Calculated properties

| Compound | Symmetry | System | Functional | Remark | Result | experiment |
|---|---|---|---|---|---|---|
| RuCoNi₂Si₈ | #166 | - | HISS | - | density of states within about 0.4 eV of the Fermi level 0.191 states/eV per atom | - |
| TaWMo₂S₈ | #8 | -3.6% biaxial strain in (100), no Poisson relaxation | MS1 | - | density of states within about 0.4 eV of the Fermi level 0.282 states/eV per atom | - |
| chromium(III) selenide | #163 | - | r²SCAN | - | density of states within about 0.4 eV of the Fermi level 0.161 states/eV per atom; spin polarisation near the Fermi level 89.21 %; largest spin moment on one atom 3.245 μB | Cr2Se3 (R-3): ordered moment 2.6 μB (for Cr, 6.5 K, quoted from the magnetic structure study of Adachi et al.) |
| Al4Zr2C5 | R-3m | +1% uniaxial strain along [1-100] | PBEsol | - | density of states within about 0.4 eV of the Fermi level 0.175 states/eV per atom; energy relative to the unstrained cell 1.187 meV/atom; uniaxial stress, positive in tension 3.258 GPa | - |
| FePdSb | P4/nmm | spins parallel | HSE06 | - | density of states within about 0.4 eV of the Fermi level 0.382 states/eV per atom; spin polarisation near the Fermi level -29.56 %; largest spin moment on one atom 3.276 μB | - |
| ordered Cs₀.₇₅K₀.₂₅O₂ | #5 | fixed Cs₃RbO₈ cell | PBEsol | - | density of states within about 0.4 eV of the Fermi level 1.296 states/eV per atom | - |
| Sc2Ni9Ga | P4/mmm | - | PBEsol | - | density of states within about 0.4 eV of the Fermi level 0.980 states/eV per atom; spin polarisation near the Fermi level -20.14 %; largest spin moment on one atom 0.291 μB; shear modulus (Hill average) 76.69 GPa; Young's modulus (Hill average) 201.2 GPa; elastic constant C11 245.6 GPa | - |
| V₂RuIrRh₈ | #12 | - | HSE06 | - | density of states within about 0.4 eV of the Fermi level 0.613 states/eV per atom | - |
| Cs₂KVBr₆ | #225 | moments aligned ferromagnetically | MS2 | doubtful: the average over energy may be far from the value at the Fermi level itself, and can even change the other way | density of states within about 0.4 eV of the Fermi level 0.415 states/eV per atom | - |
| Ti₁₀Zn₈GaGe | #139 | - | r²SCAN | - | density of states within about 0.4 eV of the Fermi level 0.897 states/eV per atom | - |
| NiPt3Si8 | Pm-3m | +1.2% biaxial strain in the (110) plane | r²SCAN | - | density of states within about 0.4 eV of the Fermi level 0.272 states/eV per atom; mean in-plane stress, positive in tension 1.622 GPa | - |
| La3Pt3Bi4 | I-43d | +2% biaxial strain in the (001) plane, other dimensions held | PBEsol | - | density of states within about 0.4 eV of the Fermi level 0.807 states/eV per atom; energy relative to the unstrained cell 11.18 meV/atom; mean in-plane stress, positive in tension 3.339 GPa | - |
| Fe₉Al₂Zn | #164 | - | PBEsol | - | density of states within about 0.4 eV of the Fermi level 0.799 states/eV per atom; spin polarisation near the Fermi level -9.71 %; shear modulus (Hill average) 54.52 GPa; Young's modulus (Hill average) 147.8 GPa; elastic constant C11 314.5 GPa; elastic constant C12 120.8 GPa | - |
| NbTe2 | P-6m2 | - | HSE06+D3(BJ) | - | density of states within about 0.4 eV of the Fermi level 0.594 states/eV per atom | - |
| Ti₂CrCN₂ | #42 | at p = 12 GPa | r²SCAN | - | density of states within about 0.4 eV of the Fermi level 0.255 states/eV per atom; largest spin moment on one atom 2.208 μB | - |
| Mn₂RuSn | #216 | two-up, two-down spin sequence | r²SCAN | - | density of states within about 0.4 eV of the Fermi level 0.625 states/eV per atom; largest spin moment on one atom 3.844 μB | - |